A neutral vacancy on the tungsten sublattice (site 3 of 3) in ordered W$_{0.75}$Mo$_{0.25}$S$_{0.5}$Te$_{1.5}$ [Pmm2] (24-atom supercell, referenced to the pure elements) was studied in rVV10, where its formation energy equals 1.67 eV. Within HSEsol, the (110) facet of MnRh$_{2}$Al$_{3}$ [P4/mmm] (t$_{film}$ = 8.3 Å) is found to have a density of states within about 0.2 eV of the Fermi level of 0.321 states/eV per atom, a spin polarisation near the Fermi level of -12.00 % and a largest spin moment on one atom of 3.835 μB. A neutral Ti vacancy in TiCoAl [Cmcm] (36-atom cell) was studied in DFT-r2SCAN, where its density of states within about 0.4 eV of the Fermi level equals 0.750 states/eV per atom. The (11$\bar{2}$0) facet of ordered Cd$_{0.5}$Hg$_{0.5}$Te [P3m1] (t$_{film}$ = 11.5 Å) was studied in HLE17, where its ionization potential equals 6.46 eV. Within DFT-PBEsol, the (110) facet of Ti$_{2}$NbPd [P4/mmm] (t$_{film}$ = 4.5 Å) is found to have a work function of 4.27 eV. Pb substituting for In in TiCu9In2 [R-3m] (1 in 8) was studied in HISS, where its density of states within about 0.4 eV of the Fermi level equals 0.335 states/eV per atom. Within DFT-HSE06, the (100) facet of SrAl$_{2}$Te$_{4}$ [I422] (t$_{film}$ = 16.4 Å) is found to have a calculated smallest direct gap of 2.500 eV. Within DFT-r2SCAN, the (11$\bar{2}$0) facet of VB$_{3}$ [R$\bar{3}$m] (t$_{film}$ = 5.8 Å) is found to have a density of states within about 0.2 eV of the Fermi level of 0.304 states/eV per atom. Within DFT-HSE06, the (10$\bar{1}$1) facet of Nb$_{6}$Cu$_{7}$ [R$\bar{3}$m] (t$_{film}$ = 4.2 Å) is found to have a work function of 3.99 eV. Pd$_{6}$SnSb$_{2}$ [P$\bar{6}$2m] was studied in WC (remark: doubtful: it includes the strain energy of another functional's geometry), where its formation energy equals -0.42 eV per atom. Within DFT-PBEsol, MnPd10 [C2/m] is found to have a longitudinal speed of sound in a polycrystal of 4.874 km/s, a transverse speed of sound in a polycrystal of 2.302 km/s and an elastic Debye temperature of 316.6 K. Within DFT-PBEsol, BaCaZn [C2/m] is found to have a density of states within about 0.2 eV of the Fermi level of 1.225 states/eV per atom, a shear modulus (Hill average) of 6.62 GPa, a Young's modulus (Hill average) of 17.72 GPa, a Poisson's ratio (Hill average) of 0.339, a longitudinal speed of sound in a polycrystal of 2.718 km/s and a transverse speed of sound in a polycrystal of 1.341 km/s. Substitutional lithium on the gallium site (site 3 of 3) in Y$_{2}$Au$_{3}$Ga$_{4}$Al [C222] (on 1 of 12 sublattice sites) was studied in vdW-DF-C09, where its density of states within about 0.4 eV of the Fermi level equals 0.401 states/eV per atom. Ca4PdAu2Ag [R-3m] was studied in DFT-r2SCAN, where its formation energy equals -0.65 eV per atom. A (100)-oriented film of V$_{2}$Al$_{3}$ (t$_{film}$ ≈ 9 Å, surface ∥ parent {310}_cubic, outermost Al → Ga) was studied in DFT-HSE06, where its calculated band gap equals 0.00 eV. The (110) facet of Ag$_{3}$Cu$_{2}$ [I4/mmm] (t$_{film}$ = 4.0 Å) was studied in DFT (LDA), where its work function equals 4.95 eV. Within DFT-HSE06, substitutional silicon on the oxygen site in scheelite-type BaMoO$_{4}$ (on 1 of 16 sublattice sites) is found to have a calculated widest gap near the Fermi level of 2.512 eV and a calculated gap between filled and empty levels of 1.802 eV. In the lab, undoped BaMoO4 (scheelite, I41/a) shows an optical gap of 4.5 eV (powder, ball-milled 5 h at 500 rpm, crystallite size 24 nm, UV-Vis absorption). WPtNi$_{2}$ [I$\bar{4}$m2] was studied in DFT-r2SCAN, where its formation energy equals -0.17 eV per atom. A (100)-oriented film of YHfSb (≈8-Å-thick layer with the outermost Y substituted by Sc, indices in the ordered crystal's lattice basis) was studied in DFT-PBEsol, where its work function equals 3.86 eV. Within DFT-PBEsol, a neutral Cl vacancy in TlHgInCl6 [P312] (27-atom cell) is found to have a net spin moment of the cell of 0.999 μB and a largest spin moment on one atom of 0.361 μB. AgAlSSe [Cc] was studied in DFT-HSE06, where its density equals 4.447 g/cm³, its mean distance to the nearest neighbour equals 2.370 Å, its lattice constant a equals 8.300 Å, its lattice constant b equals 8.307 Å, its lattice constant c equals 6.688 Å and its β of the conventional cell equals 127.2 °. Within DFT-r2SCAN, the (10$\bar{1}$1) facet of TaNb$_{6}$Co$_{6}$ [R$\bar{3}$m] (t$_{film}$ = 4.2 Å) (remark: doubtful) is found to have a surface energy of 2.79 J/m². Within DFT-PBEsol, the (100) surface of Ba2MgAs2 [Cmc21] (9.1 Å film) is found to have a calculated band gap of 0.57 eV. Within DFT-r2SCAN, substitutional bismuth on the strontium site in Sr$_{2}$CuO$_{3}$ [Immm] (on 1 of 10 sublattice sites) is found to have a substitution energy of 4.49 eV. BaSeAs$_{2}$O$_{8}$ [C2/m] was studied in DFT-PBEsol, where its mean electronic relative permittivity equals 4.230 and its long-wavelength refractive index (mean over directions) equals 2.057. Within r²SCAN+rVV10, a 2D sheet of HfTaSe [P4/nmm] (1L nanosheet) is found to have a work function of 4.05 eV. Within HISS, the (11$\bar{2}$0) facet of Mo$_{2}$C [R$\bar{3}$m] (t$_{film}$ = 10.4 Å) is found to have a density of states within about 0.2 eV of the Fermi level of 0.526 states/eV per atom. CdSn$_{5}$Se$_{6}$ [C2/m] was studied in TM (remark: doubtful: it includes the strain energy of another functional's geometry), where its formation energy equals -0.45 eV per atom. triclinic BiNbO$_{4}$ was studied in DFT-HSE06, where its lattice constant a equals 5.531 Å, its lattice constant b equals 7.647 Å and its lattice constant c equals 8.004 Å. Experimentally, it has a = 5.538, b = 7.618, c = 7.932 Å (single crystal, single-crystal X-ray diffraction, on the paper's own axes). The (010) surface of La4N2O3 [C2/m] (5.5 Å film) was studied in DFT (LDA), where its calculated smallest direct gap equals 0.733 eV. A neutral Nb vacancy in ZrNb2Fe9 [R-3m] (36-atom cell) was studied in DFT-r2SCAN, where its density of states within about 0.4 eV of the Fermi level equals 0.665 states/eV per atom, its spin polarisation near the Fermi level equals -8.57 %, its net spin moment of the cell equals 52.09 μB and its largest spin moment on one atom equals 2.409 μB. Within DFT-r2SCAN, Zn$_{2}$SnSe$_{4}$ [P$\bar{4}$2m] is found to have a volume of 25.6 Å³ per atom.